First-principles data

EAM (force field) predicts that CuAl4 intermetallic [#87] has a volume per atom of 15.8 A^3/atom.

DFT-PBE gives rock-salt SrS [Fm-3m] a volume per atom of 27.8 A^3/atom. Experimentally, it has a volume of 27.14 Å³/atom (diffraction).

MS2 gives half-Heusler TiNiSn (at 2.5 GPa) a volume per atom of 16.6 A^3/atom. When TiNiSn (F-43m) at ambient pressure is measured, the volume is 17.44 Å³/atom (diffraction).

DFT-PBE gives B1 ScN (at 6 GPa) a volume per atom of 11.2 A^3/atom. Experimentally, ScN (Fm-3m) at ambient pressure has a volume of 11.46 Å³/atom (diffraction).

PBEsol+D3 predicts that zinc-blende CdTe [F-43m] has a volume per atom of 32.8 A^3/atom. In experiments on CdTe (F-43m), the volume is 34.01 Å³/atom (diffraction).

DFT (LDA) predicts that rock-salt SrTe [#225] has a volume per atom of 34.7 A^3/atom.

r2SCAN+D4 gives cubic Na2S a volume per atom of 22.6 A^3/atom. As measured, it has a volume of 23.39 Å³/atom (diffraction).

DFT-PBEsol gives zinc-blende BSb a volume per atom of 17.9 A^3/atom.

PBEsol+D3(BJ) predicts that AlAs (aluminum arsenide) has a volume per atom of 22.7 A^3/atom. As measured, it has a volume of 22.67 Å³/atom (diffraction).

DFT-PBE gives TiGa2 intermetallic [#139] a volume per atom of 16.5 A^3/atom.

AM05 predicts that NiBiSe (nickel bismuth selenide) [#198] has a volume per atom of 19.8 A^3/atom.

DFT-PBEsol gives Cu3ScGa2O6 (copper scandium gallium oxide) [#12] a volume per atom of 11.5 A^3/atom.